Simulation summary

[r2SCAN+rVV10] Cs2Cu4Te9 (R3): volume = 33.8 Å³/atom
[r2SCAN+rVV10] Cs2Ge2O7Si (C2, monoclinic): volume = 19.5 Å³/atom
[r2SCAN+rVV10] Mg2O6TeZn (Pna2_1, orthorhombic): volume = 10.9 Å³/atom
[HSE06 hybrid DFT] Ac2GaKSe5 (I4/mcm, tetragonal): volume = 29.7 Å³/atom
[r2SCAN meta-GGA] Ge3ZnZr5 (P6_3/mcm, hexagonal): volume = 18.9 Å³/atom
[r2SCAN+rVV10] BiLi3O3 (R-3, rhombohedral): volume = 13.0 Å³/atom; vs measured: BiLi3O3 (P-1): volume 12.51 Å³/atom (diffraction)
[r2SCAN meta-GGA] AgO3Sb (C2/m, monoclinic): volume = 14.1 Å³/atom; vs measured: AgO3Sb (Fd-3m): volume 13.44 Å³/atom (298 K, diffraction)
[HSE06 hybrid DFT] Ga4SeS3 (P-3m1): volume = 25.9 Å³/atom